TM run on lautite (CuAsS) (Pnma) finished: density of states within about 0.4 eV of the Fermi energy = 0.093 states/eV per atom
r2SCAN+D4 run on NaLi2AgI4 (I-42m), -3% uniaxial strain along [110] finished: E_strain = 1.098 meV/atom, stress along the uniaxial loading direction (positive for tension) = -0.340 GPa
CAM-B3LYP run on orthorhombic BaSi2 (Pnma), -3% uniaxial strain along [010] finished: calculated VBM–CBM gap = 4.20 eV [lab value: unstrained BaSi2 (orthorhombic BaSi2 type, Pnma): band gap = 1.3 eV (300 K, indirect)]
r2SCAN+D3(BJ) run on Sc5Nb2O12 (C2/m), (100)-plane biaxial strain: -1% finished: density of states within about 0.4 eV of the Fermi energy = 0.057 states/eV per atom, E_strain = 2.086 meV/atom, average of the two in-plane principal stresses (tension taken as positive) = -2.991 GPa
GW (G0W0 from HSE06) run on In3GaAlN5 (R3m), (10-10)-plane biaxial strain: -3% finished: calculated smallest direct gap = 1.337 eV
r2SCAN run on NbRh (P2/m), pressurized to 9 GPa finished: lattice parameter along the a axis = 4.806 Å, cell length b = 2.805 Å, c-axis length = 6.929 Å, volumetric mass density = 10.76 g/cm3, ⟨dNN⟩ = 2.711 Å, smallest first-neighbour distance of rhodium = 2.703 Å
PBEsol run on RbKAuAs (Ama2) finished: calculated smallest direct gap = 0.956 eV
PBEsol run on lutetium(III) oxide (Lu2O3) (P-3m1), pressurized to 8 GPa finished: lowest optical phonon frequency at Γ (imaginary shown as negative) = 108.2 cm⁻¹, mean high-frequency relative permittivity = 4.686, n_avg (long-wavelength limit, mean over directions) = 2.165, birefringence (ne − no) = -0.030 [lab value: Lu2O3 (Ia-3) at ambient pressure: electronic permittivity = 4, refractive index = 1.9349 (single crystal, at 589.3 nm, small-prism refractometry)]
PBEsol run on La2RhSe (R-3m) finished: formation energy per atom = -1.26 eV per atom
LDA (VWN) run on Cs6OTe2 (P-3m1) finished: calculated VBM–CBM gap = 1.49 eV
CHGNet 0.3.0+D3(BJ) (machine-learned potential) run on ZnN6 (P21/c), +1.5% biaxial strain in the (100) plane finished: E_strain = 2.143 meV/atom, average of the two in-plane principal stresses (tension taken as positive) = 0.319 GPa
r2SCAN run on TiRh2Al3 (P4/mmm) finished: ρλ product along [001] = 18.36 10⁻¹⁶ Ω m²
PET-OMAD-S (machine-learned potential) run on HfScNi4Si4 (Cmmm) finished: volume per atom = 13.4 Å³ per atom
r2SCAN-L run on WHf3Se8 (P-6m2) finished: density of states within about 0.4 eV of the Fermi energy = 0.228 states/eV per atom
r2SCAN run on In4AlN2As3 (R3m) finished: formation energy per atom = -0.05 eV per atom
GW (G0W0 from PBEsol) run on In2GaAl3As6 (P31m) finished: calculated smallest direct gap = 1.407 eV
HSE06 run on Zn3Al5 (Cmmm) finished: calculated VBM–CBM gap = 0.00 eV
MACE-MPA-0 (machine-learned potential) run on FeRh2In (P4/mmm), uniaxial strain ∥ [100]: -3% (remark: without LO-TO splitting) finished: top zone-centre optical mode = 206 cm⁻¹
LDA run on Mg2ScPd3 (P4/mmm), uniaxial strain ∥ [110]: -1.5% finished: density of states within about 0.2 eV of the Fermi energy = 0.455 states/eV per atom
PBEsol run on LaRhP (P-6m2) finished: bulk modulus K = 125 GPa
r2SCAN run on HgPbS2 (P-4m2), at 2 GPa finished: volume per atom = 29.4 Å³ per atom
mBEEF run on MoFe2ScN (P4/mmm), in the MoFe2GaN lattice finished: magnetic moment per atom = 0.81 μB/atom
PBEsol+D3 run on SrCu2S2 (P-3m1) finished: formation energy per atom = -1.01 eV per atom
r2SCAN run on ZnAlSbTe (R3m), +1% uniaxial strain along [1-100] finished: E_strain = 0.686 meV/atom, stress along the uniaxial loading direction (positive for tension) = 0.757 GPa